Task: estimate the r2SCAN result for Zn-site Al in Rb2MgZnF6 (P4/mmm) (1 in 4).
Answer: calculated maximum bandgap in the neighbourhood of the Fermi energy 5.980 eV and calculated occupied-unoccupied gap 0.000 eV

Q: What does HSE06 give for N-site Si (site 2 of 2) in B5N4P (Imm2) (1 in 20)?
A: The calculated maximum bandgap in the neighbourhood of the Fermi energy is 1.143 eV and the calculated occupied-unoccupied gap is 0.000 eV.

Q: What does HSE06 give for a neutral H interstitial in KCrSeTe (R3m) (28-atom cell)?
A: The calculated maximum bandgap in the neighbourhood of the Fermi energy is 1.004 eV, the calculated occupied-unoccupied gap is 1.004 eV, the cell spin magnetic moment is 20 μ_B and the highest spin moment of any atom is 3.316 μ_B.

Task: estimate the HSE06 result for Cl-site S (2-fold site) in KMnCl3 (I4/mcm) (1 in 24).
Answer: calculated maximum bandgap in the neighbourhood of the Fermi energy 2.787 eV, calculated occupied-unoccupied gap 1.205 eV, cell spin magnetic moment 1 μ_B and highest spin moment of any atom 4.598 μ_B

Q: What does DSH give for a neutral B interstitial in Sr2H3B5O11 (C2) (42-atom cell) (remark: doubtful)?
A: The calculated maximum bandgap in the neighbourhood of the Fermi energy is 4.747 eV.

Task: estimate the HSE06 result for Sn substituting for Al (site 1 of 2) in In5Al2P7 (P1) (1 in 4).
Answer: calculated maximum bandgap in the neighbourhood of the Fermi energy 1.468 eV and calculated occupied-unoccupied gap 0.000 eV

Q: What does PBEsol give for In4Al3P2As5 (P1)?
A: The calculated maximum bandgap in the neighbourhood of the Fermi energy is 0.686 eV and the calculated occupied-unoccupied gap is 0.686 eV.

Task: estimate the HISS result for O-site F (site 7 of 7) in CaMnP2O7 (P-1) (1 in 28).
Answer: calculated maximum bandgap in the neighbourhood of the Fermi energy 3.667 eV, calculated occupied-unoccupied gap 2.009 eV, cell spin magnetic moment 19 μ_B and highest spin moment of any atom 4.506 μ_B

Task: estimate the HSE06 result for a neutral S vacancy (site 7 of 8) in Cd4Hg3ZnS8 (Pm) (32-atom cell).
Answer: calculated maximum bandgap in the neighbourhood of the Fermi energy 1.885 eV and calculated occupied-unoccupied gap 1.885 eV

Q: What does r2SCAN give for F substituting for O (site 4 of 4) in Sn3GeO8 (Pmmm) (1 in 16)?
A: The calculated maximum bandgap in the neighbourhood of the Fermi energy is 0.935 eV and the calculated occupied-unoccupied gap is 0.000 eV.

Q: What does HSE06 give for In-site Si (site 1 of 2) in Cu2ZnIn2S5 (P1) (1 in 8)?
A: The calculated maximum bandgap in the neighbourhood of the Fermi energy is 1.197 eV and the calculated occupied-unoccupied gap is 0.000 eV.

Task: estimate the HSE06 result for Br substituting for Te (site 1 of 3) in Cd8Se5Te3 (P3m1) (1 in 9).
Answer: calculated maximum bandgap in the neighbourhood of the Fermi energy 0.696 eV and calculated occupied-unoccupied gap 0.000 eV

Task: estimate the HSE06 result for an ultrathin sheet of SbAsO3.
Answer: calculated maximum bandgap in the neighbourhood of the Fermi energy 5.284 eV and calculated occupied-unoccupied gap 5.284 eV

Task: estimate the AM05 result for Se-site Cl in Ag2CdSnSe4 (I-42m) (1 in 20).
Answer: calculated maximum bandgap in the neighbourhood of the Fermi energy 0.246 eV and calculated occupied-unoccupied gap 0.000 eV

Q: What does PBEsol+D3 give for Na substituting for Mg in Mg2CdZn2Te5 (I-4m2) (1 in 6)?
A: The calculated maximum bandgap in the neighbourhood of the Fermi energy is 1.376 eV and the calculated occupied-unoccupied gap is 0.000 eV.

Task: estimate the HSE06 result for Se-site Sb (next to 1 Si and 1 Sn) in SnGe2SiSe8 (P2) (1 in 16).
Answer: calculated maximum bandgap in the neighbourhood of the Fermi energy 1.245 eV, calculated occupied-unoccupied gap 1.245 eV, cell spin magnetic moment 1 μ_B and highest spin moment of any atom 0.352 μ_B

Q: What does HSE06+D3 give for Ga8Se3S5 (P3m1)?
A: The calculated maximum bandgap in the neighbourhood of the Fermi energy is 2.234 eV and the calculated occupied-unoccupied gap is 2.234 eV.

Task: estimate the Hartree-Fock result for In3Al3P2As4 (P3m1).
Answer: calculated maximum bandgap in the neighbourhood of the Fermi energy 6.619 eV and calculated occupied-unoccupied gap 6.619 eV

Task: estimate the LDA result for ordered Cd0.125Zn0.875O (Pmm2).
Answer: calculated maximum bandgap in the neighbourhood of the Fermi energy 0.363 eV and calculated occupied-unoccupied gap 0.363 eV

Task: estimate the mBEEF result for a neutral Se vacancy in SrCaSSe (R3m) (28-atom cell).
Answer: calculated maximum bandgap in the neighbourhood of the Fermi energy 2.309 eV and calculated occupied-unoccupied gap 0.626 eV

Task: estimate the HSE06 result for InGa2Al2P5 (I-4m2).
Answer: calculated maximum bandgap in the neighbourhood of the Fermi energy 2.094 eV and calculated occupied-unoccupied gap 2.094 eV

Q: What does r2SCAN give for Sn4Ge4SSe7 (Pm)?
A: The calculated maximum bandgap in the neighbourhood of the Fermi energy is 0.874 eV and the calculated occupied-unoccupied gap is 0.874 eV.

Q: What does r2SCAN give for gamma-Si3N4?
A: The calculated maximum bandgap in the neighbourhood of the Fermi energy is 4.029 eV and the calculated occupied-unoccupied gap is 4.029 eV.
Experiment gives it a band gap of 4.8 eV (cubic spinel, powder, soft X-ray absorption and emission spectroscopy).

Task: estimate the r2SCAN result for Te-site I (next to 3 Be and 1 Zn) in BeZnTe2 (Pmn2_1) (1 in 16).
Answer: calculated maximum bandgap in the neighbourhood of the Fermi energy 2.130 eV and calculated occupied-unoccupied gap 0.000 eV

Q: What does PBEsol give for a neutral O vacancy (site 4 of 4) in ordered Hf0.5Ti0.5O2 (P2_1) (24-atom cell)?
A: The calculated maximum bandgap in the neighbourhood of the Fermi energy is 1.931 eV and the calculated occupied-unoccupied gap is 0.573 eV.
As measured, Hf0.5Ti0.5O2 (orthorhombic, Pbcn) has an optical gap of 3.42 eV (nanostructure, nanocrystalline sputtered film, allowed indirect transition, optical transmission).

Task: estimate the revPBE0 result for K-site Rb (next to 6 Br) in K5HBr4 (I4/mmm) (1 in 15).
Answer: calculated maximum bandgap in the neighbourhood of the Fermi energy 5.049 eV and calculated occupied-unoccupied gap 5.049 eV

Q: What does mTASK give for CsGeBrI2 (P1)?
A: The calculated maximum bandgap in the neighbourhood of the Fermi energy is 0.749 eV and the calculated occupied-unoccupied gap is 0.749 eV.

Task: estimate the PBEsol result for F-site Se in Cs2RbGaF6 (Fm-3m) (1 in 18).
Answer: calculated maximum bandgap in the neighbourhood of the Fermi energy 3.558 eV and calculated occupied-unoccupied gap 0.000 eV

Q: What does HSE06+D3(BJ) give for TaCl3Br (Immm)?
A: The calculated maximum bandgap in the neighbourhood of the Fermi energy is 2.159 eV and the calculated occupied-unoccupied gap is 2.159 eV.

Task: estimate the PBEsol result for Bi substituting for Zn in BeZnSi2P4 (I-4) (1 in 5).
Answer: calculated maximum bandgap in the neighbourhood of the Fermi energy 0.457 eV and calculated occupied-unoccupied gap 0.000 eV

Q: What does HSE06 give for Hg-site Al in Cd3HgS3Se (Cm) (1 in 4)?
A: The calculated maximum bandgap in the neighbourhood of the Fermi energy is 1.200 eV and the calculated occupied-unoccupied gap is 0.000 eV.

Q: What does r2SCAN+D3(BJ)-ATM give for a neutral Ga antisite on the In site in ordered In0.5Ga0.5F3 (P-31c) (48-atom cell)?
A: The calculated maximum bandgap in the neighbourhood of the Fermi energy is 5.399 eV and the calculated occupied-unoccupied gap is 5.399 eV.